Calculations on trigonal ordered Mg$_{0.5}$Hg$_{0.5}$S (#156) with DFT-PBEsol (remark: without LO-TO splitting) yield a highest zone-center phonon frequency of 329 cm⁻¹.

Calculations on C7Cl5N (Pc) with r²SCAN+D3(BJ) yield a formation energy of 0.07 eV per atom.

With HISS, we obtain for cubic Ir$_3$Ge (#221) an elastic constant C44 of 167.6 GPa, a Poisson's ratio (Hill average) of 0.356, a longitudinal speed of sound in a polycrystal of 4.919 km/s, a transverse speed of sound in a polycrystal of 2.327 km/s and an elastic Debye temperature of 323.8 K.

Calculations on tetragonal Mn$_2$CoGe (#123) (+3% (001) biaxial strain, out-of-plane dimension fixed) with hybrid DFT (HSE06) (remark: doubtful: it relaxed to a cell whose proportions differ from the given one's by over 8%) yield a net magnetic moment of 2.61 μB per atom. In experiments on unstrained Mn2CoGe (F-43m), the saturation moment per atom is 0.7475 μB (polycrystal, 5 K, SQUID).

With DFT-PBEsol, we obtain for InSn3 (I-42d) a volume of 26.6 Å³ per atom.

With r²SCAN+SOC, we obtain for trigonal RbCrTeO$_6$ (#149) (10 GPa) a net magnetic moment of 0.11 μB per atom.

Calculations on KLaO2 (P63/mmc) (at 10 GPa) with PBEsol+D3(BJ) yield a shear modulus (Hill average) of 51.36 GPa, a Young's modulus (Hill average) of 135.5 GPa, an elastic constant C11 of 230.0 GPa, an elastic constant C12 of 112.0 GPa and an elastic constant C13 of 82.16 GPa.

Calculations on FeCoPt (P63/mmc) (at 3 GPa) with DFT-PBEsol yield a volume of 12.3 Å³ per atom.

With PBEsol+D3, we obtain for monoclinic indium(III) sulfide (#9) (-4.5% [010] uniaxial strain, lateral dimensions fixed) a mean electron effective mass of 0.21 electron masses.

With EAM (force field), we obtain for tetragonal Co$_2$Pd$_2$Fe (#107) a volume of 12.8 Å³ per atom.

With DFT-PBEsol, we obtain for SrPdAs (P-6m2) (on the lattice of BaPdAs) a bulk modulus of 50 GPa.

With BLYP, we obtain for RbCdCl2Br (P4/mmm) a bulk modulus of 26 GPa.

With PET-OMat-S (machine-learned potential), we obtain for rhombohedral LaNi$_4$Al$_3$ (#166) (remark: without LO-TO splitting) a highest zone-center phonon frequency of 368 cm⁻¹.

Calculations on tetragonal CoNiP (#129) (-1.5% isotropic strain within the (100) plane) with hybrid DFT (HSE06) (remark: doubtful: the average over energy may be far from the value at the Fermi level itself, and can even change the other way) yield a density of states within about 0.2 eV of the Fermi level of 0.073 states/eV per atom.

With DFT (r2SCAN), we obtain for cubic Pd$_7$Ge (#225) (+1.2% isotropic strain within the (001) plane) a volume of 14.9 Å³ per atom.

Calculations on Sr2TeSe2 (I4/mmm) with hybrid DFT (HSE06) yield a volume of 31.1 Å³ per atom.